First-principles data

compound, space group, case, lab value, theory, result
spinel CdCr2S4, Fd-3m, -1% biaxial strain in the (001) plane, -, PBE, lowest zone-center optical phonon frequency (negative if imaginary) 92.10 cm^-1
NaInH4, R-3m, -, -, PET-MAD-S 1.6 (machine-learned potential), lowest zone-center optical phonon frequency (negative if imaginary) -177.3 cm^-1
vacancy-ordered double perovskite Cs2PtCl6, -, +1% uniaxial deformation along [111], Cs2PtCl6 (Fm-3m): refractive index 1.757 (on a powder), PBEsol, lowest zone-center optical phonon frequency (negative if imaginary) 47.70 cm^-1; average high-frequency dielectric constant 3.225; orientationally averaged refractive index in the long-wavelength limit 1.796
ThGa2, I4_1/amd, ε_biax = +0.8% in the (001) plane, -, MACE-MPA-0 (machine-learned potential), lowest zone-center optical phonon frequency (negative if imaginary) 55.54 cm^-1
NaZnAs, P4/nmm, "ε_biax = +2.25% in the (001) plane, all other strains zero", -, PBE, lowest zone-center optical phonon frequency (negative if imaginary) 42.64 cm^-1
CaSrNF, R3m, -, -, SevenNet-0 (machine-learned potential), lowest zone-center optical phonon frequency (negative if imaginary) 116.5 cm^-1
RuAl2, I4/mmm, -, -, PBEsol, lowest zone-center optical phonon frequency (negative if imaginary) 253.7 cm^-1
Lu2GaAlO6, R3, on the lattice of In2GaAlO6, -, PBE, lowest zone-center optical phonon frequency (negative if imaginary) 123.6 cm^-1
Nb2AsP, Imm2, -, -, PET-OMAD-S (machine-learned potential), lowest zone-center optical phonon frequency (negative if imaginary) 149.8 cm^-1
YSc2N3, Cmcm, "uniaxial ε_[010] = -2.25%, ε_⊥ = 0", -, PBE, lowest zone-center optical phonon frequency (negative if imaginary) -99.63 cm^-1
TiS2, P-3m1, -, -, PBE+D3(BJ), lowest zone-center optical phonon frequency (negative if imaginary) 167.3 cm^-1
TiRuO4, Pmn21, -, -, MACE-MPA-0 (machine-learned potential), lowest zone-center optical phonon frequency (negative if imaginary) -121.5 cm^-1